First-principles data

compound & space group & system & functional & remark & theoretical minimum vertical band gap [eV] & experiment \\
\hline
ordered Mg0.5Zn0.5Se0.5Te0.5 & R3m, rhombohedral & -0.8% biaxial strain in the (0001) plane & GLLB-SC & - & 2.812 & - \\
rock salt MgSe & Fm-3m, cubic & - & DD-r2SCANH & - & 4.329 & MgSe (zinc blende, F-43m): band gap 4.05 eV (300 K) \\
CsK2InCl6 & R3, rhombohedral & - & B3PW91 & - & 5.577 & - \\
ordered In0.2Al0.8N & Imm2, orthorhombic & -3% biaxial strain in the (001) plane, other dimensions held & DFT (r2SCAN) & - & 2.947 & In0.2Al0.8N (alloy, P63mc): band gap 4.44 eV (film, in the basal plane, 300 K, spectroscopic ellipsometry) \\
CsBeAs & C2/m, monoclinic & - & evGW0@r2SCAN & - & 2.804 & - \\
RbMgBiCl6 & P312, trigonal & - & AM05 & - & 4.076 & - \\
monoclinic BaPbO3 & C2/m & on the lattice of SrPbO3 & DSH & - & 3.813 & - \\
CsInBr3 & Imm2, orthorhombic & -3% biaxial strain in the (001) plane & r2SCANh & - & 3.656 & - \\
ordered Mg0.5Cd0.5O & R3m, rhombohedral & at 8 GPa & DFT (r2SCAN) & - & 1.260 & - \\
LaCu2BiO2Se2 & P4mm & +1.5% biaxial strain in the (100) plane, other dimensions held & LC-ωPBE & - & 5.251 & - \\
Li4BaSb2 & R-3m, rhombohedral & on the lattice of Li4BaAs2 & r2SCANh & - & 1.602 & - \\
Cd4Hg2Se2TeS3 & C2 & - & rev-vdW-DF2 & doubtful: the gap is so narrow that the bands may be crossed or inverted & 0.132 & - \\
Cs2TeI4 & I4/mmm & - & hybrid DFT (HSE06) & - & 2.521 & - \\
wurtzite BeO & P63mc & at 2 GPa & PBEsol+D3 & - & 7.545 & BeO (wurtzite, P63mc) at ambient pressure: band gap 10.6 eV \\
Pb4CdTe5 & R-3m, rhombohedral & - & TASK & - & 1.644 & - \\
Li5TlO4 & P2/m, monoclinic & - & DFT (r2SCAN) & - & 2.567 & - \\